Li2NbF6 (P312) by MACE-MPA-0 (machine-learned potential) (remark: doubtful: it relaxed to a cell whose proportions differ from the given one's by over 8%) => average volume per atom 13 Å3/atom; vs observed: Li2NbF6 (P-31m): volume = 10.95 Å³/atom (diffraction)
ScSbSeTe2 (R-3m) by HSE06+D3(BJ) (remark: doubtful: it includes the strain energy of another functional's geometry) => formation enthalpy -0.9 eV per atom